Crystal; Symmetry; System; lab value; Method; Remark; Result
orthorhombic Sr4InSi3; #25; -; -; N12; -; DOS within ~0.2 eV of EF 0.378 states/eV per atom
LiCoCl3; Cmc21; spins ferromagnetic; -; r2SCAN+D3(BJ); -; E_f -1.46 eV per atom
triclinic C12H12N2Po2; #2; -; -; DSH; -; calculated band gap 2.48 eV
tetragonal Ni5AlAs; #123; -; -; v2-sregTM; -; DOS within ~0.2 eV of EF 0.197 states/eV per atom
CoNiV2Sb4; P-3m1; -; -; DFT (r2SCAN); -; E_f -0.02 eV per atom
magnesite (MgCO3); #167; -; refractive index 1.65 (magnesite, at 589 nm, mean of the principal indices), size of the birefringence 0.202 (magnesite, single crystal, at 589 nm); DFT-PBEsol; -; "lowest Γ-point phonon frequency excluding acoustic modes (imaginary reported as negative) 213.2 cm-1; one-third of the trace of the high-frequency dielectric tensor 2.792; polarization-averaged long-wavelength refractive index 1.671; ne − no -0.193"
BaSrHf2O6; R3m; -; -; DFT-PBEsol; doubtful; hole effective mass (harmonic mean over directions) 1.267 m_0
orthorhombic CrNi3; #47; -; -; DFT-PBEsol; -; maximum distance from Ni to its first-shell neighbors 2.468 Å
Ba4Al6O12Te; I-43m; on the lattice of Sr4Al6O12Te; -; rMS-RPBEl; -; calculated lowest direct band-gap energy E_dir 3.687 eV
MnP-type WP; -; -; -; MS1; -; DOS within ~0.2 eV of EF 0.366 states/eV per atom
rhombohedral Hf2V3Os; #166; -; -; PBEsol+DMFT; -; "largest screened d-shell local moment in the paramagnetic phase 0.179 μB; max. d-shell μ_inst 1.882 μB; quasiparticle mass enhancement factor m*/mb 1.150"
brownmillerite Sr2Fe2O5; #57; +0.8% uniaxial strain along [010]; unstrained Sr2Fe2O5 (Ima2): volume 13.57 Å³/atom (diffraction); DFT (r2SCAN); -; volume 13.5 Å³/atom